Simulation summary

## NaBaThF7 [P21/m]
DFT (LDA) results
ΔHf: -4.0 eV/atom

## lorándite TlAsS2
r2SCAN+rVV10 results
mean atomic volume: 26 A^3/atom
experiment: volume 25.86 Å³/atom (diffraction)

## MnCl2 [Pmmn]
r2SCAN+rVV10 results
maximum local magnetic moment: 4.31 μ_B
magnetization: 0.00 T
energy of the lowest non-ferromagnetic order relative to the ferromagnetic state: -33 meV per magnetic atom

## Li3NpO5 [C2/m]
r2SCAN+rVV10 results
volumetric mass density: 5.07 g/cm^3
ΔE vs. competing phases: 158 meV/atom
crystal binding energy relative to isolated atoms: 5.07 eV/atom

## Tb2Mo4Al3C3 [C2/m]
DFT (r2SCAN) results
mean atomic volume: 15 A^3/atom

## CsCu4Au4(001) [P4/mmm]
DFT (PBE) results
electron work function: 1.3 eV

## ThNI (thorium nitride iodide) [P4/nmm]
hybrid DFT (HSE06) results
computed Eg: 3.8 eV

## C15 LaPt2
DFT (r2SCAN) results
computed Eg: 0.0 eV
experiment: band gap 0 eV (a metal, no gap)

## HgCd2F6 [Immm]
hybrid DFT (HSE06) results
computed minimum direct band gap: 4.06 eV

## LiYF4 (yttrium lithium fluoride) [I41/a]
r2SCAN+rVV10 results
net magnetic moment μ: 0.0 μ_B/atom

## InF3 [R-3c]
r2SCAN+rVV10 results
largest principal effective mass of holes: 7.78 mₑ
energy separation between the highest and second-highest valence bands at the VBM k-point: 0.06 eV
minimum CB to CB+1 separation ΔE_min around the CBM: 5.00 eV
minimum splitting between the top two valence bands near the VBM: 0.00 eV

## TiPt2Au [P4/nmm]
DFT (r2SCAN) results
ΔHf: -0.7 eV/atom

## Ca3Mg2Sb2Te2 [R-3m]
DFT (r2SCAN) results
volumetric mass density: 4.06 g/cm^3
ΔE vs. competing phases: 4 meV/atom
crystal binding energy relative to isolated atoms: 3.49 eV/atom

## LaGaSi [I41md], pair: Ga Si
a learned potential, in random cells that it relaxed and DFT didn't results
MLFF-predicted energy of ordering for MLFF-relaxed structures not relaxed in DFT: 9 meV/atom

## Na2SnP2 [Pnma]
hybrid DFT (HSE06) results
computed minimum direct band gap: 0.95 eV

## KYSiS4 [P21]
DFT (r2SCAN) results
net magnetic moment μ: 0.0 μ_B/atom